Calculated properties

SrPb₂Te₃ (Immm, orthorhombic) / DFT-LDA / average electron effective mass 0.14 m_0
BeCN2 (I-42d), -0.75% biaxial strain in the (001) plane / DFT (PBEsol) / calculated lowest direct band-gap energy E_dir 4.290 eV
Ir₃Co (I4/mmm, tetragonal), under uniaxial strain of +1% in the [001] direction / DFT (PBEsol) / V/N 13 A^3/atom
Pd₃In (Pm3̄m, cubic) / LAK / DOS within ~0.2 eV of E_F 0.729 states/eV per atom / average Fermi velocity 3.654 10⁵ m/s
HfIr₆Sn (Amm2, orthorhombic) / PET-MAD-S 1.6 (machine-learned potential) / V/N 15 A^3/atom
CoRhCl₆ (R3̄, rhombohedral), at a pressure of 12 GPa / r2SCAN meta-GGA (remark: doubtful) / highest spin moment of any atom 0.000 μB / DOS within ~0.2 eV of E_F 0.476 states/eV per atom / spin polarization P close to the Fermi level 73.65 %
V₂MoSi (Ama2, orthorhombic) / HSE06 hybrid DFT / calculated E_gap 0.0 eV
CoIrAl (F4̄3m, cubic) / r2SCAN meta-GGA / V/N 16 A^3/atom
ordered Ti₂NiSi₁.₅Ge₀.₅ (Amm2, orthorhombic), at the lattice parameters of Ti₄Pd₂Si₃Ge / DFT (PBEsol) / DOS within ~0.2 eV of E_F 0.578 states/eV per atom
TiMo₃Se₇Te (P3m1, trigonal) / SevenNet-l3i5 (machine-learned potential) (remark: doubtful: it includes the strain energy of another functional's geometry) / heat of formation -0.7 eV per atom
NbMoS₄ (R3m, rhombohedral), +1.5% shear deformation between [112̄0] and [11̄00] / r2SCAN meta-GGA / calculated E_gap 0.0 eV
AgMnTiS₄ (Imma, orthorhombic) / HISS / highest spin moment of any atom 3.905 μB
cubic Pb₂ScNbO₆ / DD-RSH-CAM / calculated lowest direct band-gap energy E_dir 4.662 eV; vs expt.: Pb2ScNbO6 (alloy, Pm-3m): band gap 3.2 eV (optical absorption edge)
ordered Zr₀.₅Ti₂.₅GaO (Amm2, orthorhombic) / MACE-MPA-0 (machine-learned potential) (remark: without LO-TO splitting) / highest Γ-point phonon frequency 421 cm^-1
C₇H₆N₄Se (P1̄, triclinic) / DFT-LDA / calculated E_gap 1.9 eV
FePt₆Au (P4/mmm, tetragonal) / DFT (PBEsol) (remark: doubtful) / DOS within ~0.2 eV of E_F 0.913 states/eV per atom / spin polarization P close to the Fermi level -13.51 % / magnetocrystalline anisotropy energy (MAE, easy axis positive) 0.224 meV atom⁻¹ / magnetocrystalline anisotropy energy per unit volume (positive values favor an easy axis) 2.409 MJ/m³